Calculated properties

Al₂GaMg₂ (P2/m) by LDA => mean density of states in a window of roughly ±0.2 eV centred on EF 0.392 states/eV per atom
W₃Ta₄ (Fmmm) by r²SCAN => mean density of states in a window of roughly ±0.4 eV centred on EF 0.798 states/eV per atom
NbTa₂TiC₄ (P4mm) by GGA-PBEsol => mean density of states in a window of roughly ±0.4 eV centred on EF 0.316 states/eV per atom
Mo₃WSe₄Te₄, neutral tellurium-site vacancy (site 2 of 4) in a sheet, 72-atom simulation cell by HSE => calculated width of the largest electronic gap close to EF 1.488 eV, calculated electronic gap between occupied and empty levels 1.488 eV
VTi₂ZrN₄ (F222), neutral zirconium-site vacancy, 32-atom supercell, referenced to the pure elements by r²SCAN => energy of formation 3.61 eV
beta-barium fluorozirconate by GGA-PBEsol => atomic volume 14.8 Å^3/atom [experiment: volume 15.02 Å³/atom (293 K, diffraction)]
Hf₅Si₃ (P6₃/mcm), rhodium on the hafnium site (15-fold site), 1 out of 20 by HISS => mean density of states in a window of roughly ±0.4 eV centred on EF 0.370 states/eV per atom
GaIn₃N₄ (R3̄m), neutral nitrogen-site vacancy (next to 3 Ga and 3 In), 32-atom supercell, referenced to the pure elements by r²SCAN (remark: doubtful) => energy of formation 1.84 eV